Simulation summary

When BeNiFeSi (F-43m, no. 216) is calculated with r2SCAN, the volume is 9.7 Å³/atom.

When Cs2BeAlTiO8As (Pc, no. 7) is calculated with r2SCAN, the volume is 16.7 Å³/atom.

When Ti3Ga (I4/mmm) is calculated with r2SCAN, the volume is 16.4 Å³/atom. As measured, Ti3Ga (P63/mmc) has a volume of 16.54 Å³/atom (diffraction).

We ran PBEsol on Cu2ZrY (Amm2, no. 38) and found that its volume is 18.7 Å³/atom.